First-principles data

When FeSbS (P21/c) is calculated with PBE, the volume is 17.1 Å³/atom. As measured, it has a volume of 16.59 Å³/atom (diffraction). We ran r2SCAN+rVV10 on BaGa2SnSe6 (P1) and found that its volume is 27.7 Å³/atom. We ran HSE06 on NiF3 (nickel trifluoride) (R-3, rhombohedral) and found that its volume is 11.2 Å³/atom. We ran PBEsol on Lu3AlO6 (R-3, rhombohedral) and found that its volume is 12.3 Å³/atom. We ran r2SCAN on Re3Os6Pd (Amm2) and found that its volume is 14.2 Å³/atom. When Si3H7O2(OH) (P1, triclinic) is calculated with r2SCAN+D4, the volume is 12.0 Å³/atom. When SnIF (Pnma, orthorhombic) is calculated with r2SCAN+rVV10, the volume is 26.6 Å³/atom. When tetragonal palladium sulfide is calculated with r2SCAN+rVV10, the volume is 17.2 Å³/atom. Experimentally, PdS (P42/m) has a volume of 17.08 Å³/atom (diffraction). We ran r2SCAN on Mn2SnSe3S (Amm2) and found that its volume is 22.2 Å³/atom. When Cs3VBr2Cl3 (Cmcm, orthorhombic) is calculated with r2SCAN+U, the volume is 35.2 Å³/atom. When La4Cu4O9 (R3m, rhombohedral) is calculated with r2SCAN, the volume is 17.1 Å³/atom. When Mn4NiSn4 (P63/mmc, hexagonal) is calculated with r2SCAN, the volume is 19.0 Å³/atom.